First-principles data

cubic Hf2MnRu [Fm-3m]
functional: WC
calculated band gap: 0.00 eV

2H-CuAlO2 [P63/mmc], +1.6% biaxial strain in the (10-10) plane, other dimensions held
functional: HSEsol
calculated band gap: 3.38 eV

tetragonal KRbNa2Se2 [P4mm]
functional: LDA
calculated band gap: 1.75 eV

ferroelectric orthorhombic hafnium dioxide, -4.5% uniaxial deformation along [001]
functional: HSE06
calculated band gap: 6.08 eV
observed: unstrained HfO2 (monoclinic, P21/c): band gap = 6.0 eV (approximate)

orthorhombic Ca2Co4B4ON [Cmmm], +2.4% strain along the [100] axis, no transverse cell relaxation
functional: TASK
calculated band gap: 0.00 eV

rhombohedral HfSTe [R-3m]
functional: HSE06+D3(BJ)
remark: doubtful: the gap is so narrow that the bands may be crossed or inverted
calculated band gap: 0.09 eV

orthorhombic Ag2CdGeSe2Te2 [Fmm2], with the lattice vectors of Ag2CdSiSe2Te2
functional: PBEsol
calculated band gap: 0.00 eV

orthorhombic AgNiCu2 [Pmm2]
functional: HSE06
calculated band gap: 0.00 eV

tetragonal HfSi3C4 [P-4m2], with the lattice vectors of TiSi3C4
functional: N12-SX
calculated band gap: 1.15 eV

trigonal MgBeZnSe3 [P3m1]
functional: LDA+U
calculated band gap: 2.00 eV

LiTiPtIn [F-43m]
functional: HSE06
calculated band gap: 1.37 eV

CO2 [Pnma], at 1 GPa
functional: r2SCAN+D3(BJ)
calculated band gap: 7.41 eV

orthorhombic HgCd2Sn2Te5 [Imm2], with the lattice vectors of HgPb2Sn2Te5
functional: HSE06
calculated band gap: 0.00 eV

rhombohedral Sr3La4O9 [R3]
functional: HSE06
calculated band gap: 4.59 eV

orthorhombic Ca2MgPd2 [Immm], (001) biaxial strain, ε = +0.8%
functional: r²SCAN
calculated band gap: 0.00 eV

monoclinic CdHg5Se2Te4 [Cm], at 3 GPa
functional: LDA
calculated band gap: 0.00 eV

KNa2ZnH5 [Immm], -1.5% biaxial strain in the (001) plane
functional: PBEsol+D3
calculated band gap: 0.68 eV

CaMg3H4P4 [P2]
functional: PBEsol
calculated band gap: 1.51 eV

rhombohedral Ba3Sc4O9 [R-3], (11-20) plane strained biaxially by +4.5%, remaining dimensions unchanged
functional: HSE06
calculated band gap: 4.74 eV

orthorhombic BaCaMgTe3 [Cmcm]
functional: DD-PBE0
calculated band gap: 2.50 eV

Ti3WPd2 [Cmmm], at 1.5 GPa
functional: r2SCAN+SOC
calculated band gap: 0.00 eV

monoclinic BaSrH3I [C2/m]
functional: LDA
calculated band gap: 1.72 eV

IrNiSi2 [Pmc21]
functional: PBEsol
calculated band gap: 0.00 eV

Ge2Si [P3m1], -2.25% biaxial strain in the (0001) plane, other dimensions held
functional: HSEsol
calculated band gap: 0.84 eV

rhombohedral RbSnP [R3m]
functional: HLE17
calculated band gap: 1.14 eV

trigonal Zr2Sn2PtS10 [P-3m1], at 1.5 GPa
functional: HSE06+D3(BJ)
calculated band gap: 0.87 eV

HfWGeSi3 [P4mm]
functional: HSE06
calculated band gap: 0.00 eV

chalcopyrite magnesium silicon diphosphide [I-42d], +3% uniaxial deformation along [100]
functional: M06-SX
calculated band gap: 1.87 eV
observed: unstrained MgSiP2 (chalcopyrite, I-42d): band gap = 2.34 eV (UV-vis-NIR transmittance)

monoclinic RbTlCuAuI4 [C2]
functional: HSE06
calculated band gap: 3.71 eV

tetragonal Cs2CaH2F2 [I4/mmm], at 1 GPa
functional: PBEsol
calculated band gap: 3.32 eV

tetragonal YSc2InN4 [P4mm], (001) biaxial strain, ε = +0.75%
functional: vdW-DF2
calculated band gap: 0.50 eV

monoclinic BeCd3Te3S [Cm]
functional: B3LYP
calculated band gap: 2.14 eV